Within rev-vdW-DF2, the lithium cobalt chloride LiCoCl3 (Cmc21, No. 36) (spins ferromagnetic) is found to have a max. atomic spin moment m_s of 2.418 μB.
Within MACE-MPA-0 (machine-learned potential), trirutile-type Bi2MgO6 is found to have a ΔE_f of -1.4 eV atom⁻¹.
Within DFT-r2SCAN, the cadmium molybdenum nitride CdMoN2 (P63mc, No. 186) (on the lattice of ZnMoN2) is found to have an average nearest-neighbor distance of 1.997 Å and an average distance from the Cd site to its 4 nearest neighbors of 2.150 Å.
intermetallic Sc3Cu2Cd (P4/mmm, No. 123) was studied in DFT-r2SCAN, where its mean atomic volume equals 19 A^3/atom.
Within PET-OMAD-S (machine-learned potential), the calcium scandium oxide CaSc2O4 (Pnma, No. 62) (+3% uniaxial strain along [010]) is found to have a strain energy per atom of 9.021 meV atom⁻¹ and a uniaxial stress σ (positive in tension) of 8.189 GPa.
Within AM05, intermetallic YZnIn (C2/m, No. 12) (remark: doubtful: it includes the strain energy of another functional's geometry) is found to have a ΔE_f of -0.5 eV atom⁻¹.
Ge5Si4C (Imm2) (+0.5% biaxial strain in the (001) plane) was studied in DFT-PBEsol, where its calculated electronic band gap equals 0.0 eV.
ordered Si0.5Sn0.5 (P3m1, No. 156) was studied in DFT-HSE06, where its mean atomic volume equals 27 A^3/atom.
Within PET-OMat-S (machine-learned potential), α-Ti (P63/mmc, No. 194) is found to have a mean atomic volume of 17 A^3/atom. Experiment gives Ti (P63/mmc) a volume of 17.66 Å³/atom (diffraction).
intermetallic Mn2Co4AlSn (R-3m, No. 166) (on the lattice of Mn2Co4AlGe) was studied in DFT-PBEsol, where its bulk modulus K equals 277 GPa.
Within DFT-PBEsol, intermetallic Cu4AgAl5 (P4/mmm, No. 123) (+1.2% uniaxial strain along [110]) is found to have a density of states within about 0.2 eV of the Fermi energy of 0.314 states/eV per atom.
ordered Sn0.5Ge0.5Pb2 (Cm, No. 8) (at 4 GPa) was studied in DFT-r2SCAN, where its mean atomic volume equals 34 A^3/atom.
TiSi2-type Al2Ru (-1% biaxial strain in the (001) plane) was studied in DFT-r2SCAN, where its length of lattice vector a equals 4.660 Å, its lattice constant b equals 7.900 Å, its unit-cell parameter c equals 8.826 Å, its crystal density equals 6.340 g/cc, its average nearest-neighbor distance equals 2.573 Å and its distance from ruthenium to the closest atom in its first coordination shell equals 2.573 Å. Measurements on Al2Ru (orthorhombic TiSi2 type, Fddd) find a = 8.011, b = 4.716, c = 8.788 Å (ceramic, powder XRD, on the paper's own axes). Measurements on unstrained Al2Ru (Fddd) find a density of 6.206 g/cm³ (X-ray).
Within DFT (LDA), La2Co2SiGeP2 (P21/m) (no spin) is found to have a density of states within about 0.4 eV of the Fermi energy of 0.614 states/eV per atom and an energy relative to the ferromagnetically initialized state of 0.00 meV per Co atom.
Within r2SCAN+rVV10, intermetallic Cr2Ni2AgAu3 (Fmmm, No. 69) is found to have a mean atomic volume of 15 A^3/atom.
Within DFT-r2SCAN, intermetallic Fe2Pt2Ni3 (Cmmm, No. 65) (+1% uniaxial strain along [100]) is found to have a density of states within about 0.2 eV of the Fermi energy of 0.723 states/eV per atom, a spin polarization near the Fermi level of -61.42 % and a max. atomic spin moment m_s of 2.919 μB.
Within v2-sregTM, B20 MnSi (at 10 GPa) is found to have a density of states within about 0.2 eV of the Fermi energy of 0.479 states/eV per atom, a spin polarization near the Fermi level of -65.51 % and a max. atomic spin moment m_s of 1.043 μB. Experimentally, MnSi (cubic B20, P213) at ambient pressure has an ordered moment of 0.4 μB (for Mn, helimagnetic ordered state).
the yttrium tantalum bismuth oxide YTaBi2O8 (Immm, No. 71) was studied in SevenNet-0 (machine-learned potential), where its bulk modulus K equals 130 GPa.
the uranium technetium carbide UTcC2 (Pnma, No. 62) was studied in DFT-r2SCAN, where its length of lattice vector a equals 5.589 Å, its lattice constant b equals 3.155 Å, its unit-cell parameter c equals 11.01 Å, its crystal density equals 12.31 g/cc, its average nearest-neighbor distance equals 2.169 Å and its distance from uranium to the closest atom in its first coordination shell equals 2.362 Å. In experiments on UTcC2 (Pnma), a = 5.4, b = 3.22, c = 10.9 Å (on the paper's own axes).
Within MACE-MPA-0 (machine-learned potential), intermetallic Sc3HfAg4 (P4/mmm, No. 123) is found to have a bulk modulus K of 80 GPa.
Within DFT-HSE06, the lead hafnium sulfide PbHfS3 (R-3, No. 148) (+2.25% shear strain between [11-20] and [0001]) is found to have a calculated electronic band gap of 1.8 eV.
intermetallic Ir2Cu3Al3 (P3m1, No. 156) was studied in revTPSS, where its calculated electronic band gap equals 0.0 eV.
Within DSH, C4H12Br4FeP (F-43m, No. 216) (-1% biaxial strain in the (001) plane) is found to have a net magnetic moment μ of 0.2 μB per atom.
C4H12Cl2CuN20 (P4nc, No. 104) was studied in HISS, where its calculated electronic band gap equals 4.6 eV.
Au3GaSbBi (P21/m, No. 11) was studied in DFT-HSE06, where its calculated electronic band gap equals 0.0 eV.
intermetallic Mn3Pt2Fe3 (R-3m, No. 166) was studied in MS0 (remark: not the ground state; doubtful: the run may have ended in a false, metastable or unconverged electronic or spin state), where its density of states within about 0.2 eV of the Fermi energy equals 1.022 states/eV per atom, its spin polarization near the Fermi level equals -11.79 % and its max. atomic spin moment m_s equals 3.317 μB.
Within TASK, Fe3Ge2 (R-3m) (spins parallel) is found to have a calculated electronic band gap of 0.0 eV.
the lead tin titanium oxide Pb2SnTiO6 (Fm-3m, No. 225) was studied in PBEsol+U, where its calculated minimum vertical band gap equals 2.544 eV.
Within DFT-r2SCAN, AgCd (Pm-3m) (+0.75% biaxial strain in the (001) plane) is found to have a density of states within about 0.2 eV of the Fermi energy of 0.250 states/eV per atom, a mean Fermi velocity ⟨v_F⟩ of 15.64 10⁵ m/s, a strain energy per atom of 0.729 meV atom⁻¹ and a half-trace of the in-plane stress tensor (compression negative) of 0.671 GPa.
Within DFT-PBEsol, Na2H4ScO4Cl (P4/nmm, No. 129) (remark: doubtful) is found to have an orientationally averaged effective hole mass (harmonic average) of 4.358 m_e.
intermetallic NbNi5 (F-43m, No. 216) was studied in DFT-PBEsol, where its ΔE_f equals -0.2 eV atom⁻¹.
Cu2LaAsP (Fmm2, No. 42) was studied in DFT-r2SCAN, where its mean atomic volume equals 18 A^3/atom.